- rutile hafnium oxide: DFT (LDA) volume per atom 12.1 Å3/atom; vs experimental value: HfO2 (P21/c): volume = 11.53 Å³/atom (diffraction)
- Al1 Ga5 N6 (Cm, monoclinic): PET-OMAD-S (machine-learned potential) volume per atom 11.2 Å3/atom
- B4 N3 P1 (R-3m, rhombohedral): r²SCAN+D3(BJ) (remark: doubtful) harmonic mean of the directional hole effective masses 1.030 m₀
- C2 Er1 Nb1 (R-3m, rhombohedral): DFT-r2SCAN D(EF) 1.479 states/eV per atom, ⟨vF⟩ 1.011 10⁵ m/s, electron spin polarization in an energy window around EF -90.27 %, largest on-site spin moment 2.944 μB